DFT results

With PET-MAD-S 1.6 (machine-learned potential), we obtain for Nb2TaCN2 in P-6m2, no. 187 (remark: without LO-TO splitting) a highest zone-center phonon frequency of 724 cm⁻¹.
With LDA, we obtain for A15 V3Si in Pm-3n, no. 223 a formation energy of -0.52 eV per atom. In experiments on V3Si (Pm-3n), the formation enthalpy is -163 kJ/mol, or -0.423 eV per atom (give or take 0.018, at 298.15 K, by fluorine combustion calorimetry).
With r2SCAN+D4, we obtain for rocksalt KCl a mean electron effective mass of 0.45 electron masses. As measured, it has an electron mass of 0.922 m_e (polaron mass, cyclotron resonance).
Calculations on B2 RhSc with PET-OMAD-S (machine-learned potential) yield a bulk modulus of 139 GPa.
With WC, we obtain for TiPdGe in F-43m a mean electron effective mass of 1.13 electron masses.
With PBEsol, we obtain for antifluorite Li2S in Fm-3m, no. 225 ((111) plane strained biaxially by +2.4%) a mean electron effective mass of 0.40 electron masses.
With LDA, we obtain for GaTiY in P4/nmm, no. 129 a calculated band gap of 0.00 eV.
Calculations on AlInPAs in Pmm2, no. 25 ((001) plane strained biaxially by -1.5%) with r2SCAN+D4 yield a volume of 23.6 Å³ per atom.
With HSE03, we obtain for MgCdS2 in R3m, no. 160 a calculated smallest direct gap of 2.804 eV.
With SevenNet-0 (machine-learned potential), we obtain for NiCoMo2 in Pmmm, no. 47 a bulk modulus of 264 GPa.
Calculations on RuVN2 in P-6m2 with PBEsol yield a resistivity times mean free path, ρλ (in the basal plane) of 7.557 10⁻¹⁶ Ω m² and a resistivity times mean free path, ρλ (along c) of 6.496 10⁻¹⁶ Ω m².
With PET-OMAD-S (machine-learned potential), we obtain for AlB2-type LuB2 a volume of 10.9 Å³ per atom. In experiments on LuB2 (P6/mmm), the volume is 11.26 Å³/atom (diffraction).
Calculations on half-Heusler SnAuLu with PBEsol yield a formation energy of -0.84 eV per atom.
Calculations on O3-ScNaO2 ((0001) plane strained biaxially by -1%) with PBEsol yield a lattice constant a of 3.115 Å, a lattice constant c of 16.32 Å, a density of 3.632 g/cm³, a mean distance to the nearest neighbour of 2.188 Å, a shortest distance from O to its first shell of neighbours of 2.113 Å and a longest distance from O to its first shell of neighbours of 2.113 Å. As measured, unstrained ScNaO2 (R-3m) has a = 3.166, c = 16.27 Å (diffraction).
With r2SCAN, we obtain for ZrV2B6 in R-3m a calculated band gap of 0.00 eV.
With HSE03, we obtain for zincblende GaAs a calculated smallest direct gap of 1.242 eV. In the lab, GaAs (F-43m) shows a band gap of 1.42 eV (zincblende, 298 K).